trigonal bismuth triiodide (BiI3) (P-31m)
functional: HSE06
theoretical minimum direct band gap: 2.88 eV
expt.: BiI3 (R-3): smallest direct gap = 1.96 eV (single crystal, spectroscopic ellipsometry)

tetragonal zinc indium selenide (ZnIn2Se4) (P-42m)
functional: HSE06
theoretical minimum direct band gap: 1.86 eV
expt.: ZnIn2Se4 (alloy, I-42m): smallest direct gap = 1.82 eV

Ruddlesden-Popper strontium orthotitanate (I4/mmm)
functional: HSE06
theoretical minimum direct band gap: 3.76 eV
crystal density: 5.04 g/cm³
formation energy with respect to competing phases: -11 meV/atom
expt.: density = 4.7 g/cm³

tetragonal Zn4Te3S (I-42m)
functional: r2SCAN+rVV10
theoretical minimum direct band gap: 1.79 eV

rhombohedral TlCoMn3O8 (R-3m)
functional: HSE06
theoretical minimum direct band gap: 2.87 eV

orthorhombic PbAuO2Br (Cmcm)
functional: r2SCANh
theoretical minimum direct band gap: 2.51 eV
crystal density: 8.32 g/cm³
formation energy with respect to competing phases: 63 meV/atom

cubic Mg4P2Te (Fd-3m)
functional: HSE06
theoretical minimum direct band gap: 2.21 eV

NaAuS (Cmcm)
functional: HSE06
theoretical minimum direct band gap: 3.22 eV